Simulation summary

| Compound | Space group | Case | expt. | Functional | Result |
|---|---|---|---|---|---|
| BaPtP (barium platinum phosphide) | P213 | - | - | PBE | net magnetic moment 0.00 μB/atom |
| Ba-In-Sn compound Ba5In2Sn | I4/mcm | - | - | r²SCAN+rVV10 | volume 43.5 Å³/atom |
| Cs2LiVF6 (cesium lithium vanadium fluoride) | I4/mmm | - | - | r²SCAN+rVV10 | density 4.71 g/cm³; energy above competing phases 28 meV/atom; cohesive energy 4.58 eV/atom |
| Ca3PI3 | Pm-3m | - | - | r²SCAN+rVV10 | net magnetic moment 0.00 μB/atom |
| K2MgHgCl6 (potassium magnesium mercury chloride) | Fm-3m | - | - | r²SCAN+rVV10 | net magnetic moment 0.00 μB/atom |
| PdB2S4 | I4/m | - | - | r²SCAN+rVV10 | density 3.76 g/cm³; cohesive energy 4.67 eV/atom |
| KBaNb2O6 (potassium barium niobium oxide) | Fm-3m | - | - | r2SCAN | density 5.73 g/cm³; energy above competing phases -3 meV/atom; cohesive energy 6.26 eV/atom; states at Fermi level 0.19 per eV per atom |
| CsTaS3 (cesium tantalum sulfide) | P63mc | start: r²SCAN | - | G0W0@r²SCAN | least direct gap by G0W0 from r2SCAN 1.50 eV; excess of the least direct gap over the band gap by G0W0 from r2SCAN 0.00 eV |
| SrAgSeF | P4/nmm | - | - | HSE06 | computed least direct gap 2.12 eV |
| Nb-Co-Ni-Ga compound Nb4Co5Ni2Ga4 | I-42m | - | - | r2SCAN | formation energy -0.33 eV/atom |
| YNi4Si (yttrium nickel silicide) | P6/mmm | - | - | r2SCAN | formation energy -0.50 eV/atom |
| Mn2Mo2O9 (manganese molybdenum oxide) | R-3 | - | - | r²SCAN+U | largest atomic moment 3.01 μB; magnetisation 0.00 T; lead of parallel spins over the best other order -141 meV per magnetic atom |
| Cs4Ni3IrO8 | C2/m | - | - | r2SCAN | volume 20.2 Å³/atom |
| P3O4F5 | P1 | - | - | r²SCAN+D4 | density 2.45 g/cm³; energy above competing phases 36 meV/atom |
| KCo2O3 (potassium cobalt oxide) | P21 | - | - | r²SCAN+U+rVV10 | computed band gap 1.28 eV |
| tetragonal Mn2PtSn | - | - | - | r²SCAN+rVV10 | density 10.90 g/cm³; energy above competing phases 71 meV/atom; cohesive energy 4.50 eV/atom; states at Fermi level 0.39 per eV per atom |
| La2TiH2O4 | I4/mmm | - | - | r2SCAN | net magnetic moment 0.00 μB/atom |
| LiZrRuIn | F-43m | - | - | r2SCAN | density 7.62 g/cm³; energy above competing phases 199 meV/atom; cohesive energy 4.33 eV/atom; states at Fermi level 0.92 per eV per atom |
| NiSb2O6 | P42/mnm | - | - | r2SCAN | density 6.60 g/cm³; energy above competing phases -131 meV/atom; cohesive energy 4.50 eV/atom |
| Ta-Pt compound TaPt | Pmma | - | - | PBE | density 18.93 g/cm³; cohesive energy 7.46 eV/atom; states at Fermi level 0.84 per eV per atom |
| K3TaSe4 | P-43m | - | - | PBE | density 1.94 g/cm³; cohesive energy 3.76 eV/atom |
| La2Ni2O5 (lanthanum nickel oxide) | Pbam | - | - | r²SCAN+U | largest atomic moment 1.57 μB; magnetisation 0.00 T; lead of parallel spins over the best other order -89 meV per magnetic atom |
| Li2BaEuF6 (lithium barium europium fluoride) | Fm-3m | - | - | r2SCAN | formation energy -3.73 eV/atom |
| MnTe (manganese telluride) | P4/nmm | transition: Néel | MnTe (P63/mmc): Curie-Weiss temperature = -585 K (from the magnetic susceptibility) | PBE force theorem | Curie-Weiss temperature by the force theorem -2196 K; magnon bandwidth by the force theorem 125 meV; magnon speed by the force theorem 33.5 km/s |
| GdScSi (gadolinium scandium silicide) | I4/mmm | - | - | r2SCAN | volume 23.2 Å³/atom |
| Gd-Cu-Al compound GdCu4Al | Cmmm | - | - | r2SCAN | computed band gap 0.00 eV |
| Ni-Ga compound Ni2Ga | P63/mmc | - | - | r2SCAN | volume 11.4 Å³/atom |
| LiSmSe2 (lithium samarium selenide) | Fd-3m | - | - | PBE | formation energy -1.68 eV/atom |
| PbPdO2 (lead palladium oxide) | Imma | spin-restricted | - | PBE | formation energy -0.79 eV/atom |
| CaH(BH4) | Pmn21 | - | - | r2SCAN | volume 8.7 Å³/atom |
| MnO | Amm2 | - | MnO (Fm-3m): ordered moment = 4.8 μB (for Mn) | r²SCAN+U | largest atomic moment 4.21 μB |
| Mn2VS3 (manganese vanadium sulfide) | P63/mcm | - | - | r²SCAN+rVV10 | volume 16.5 Å³/atom |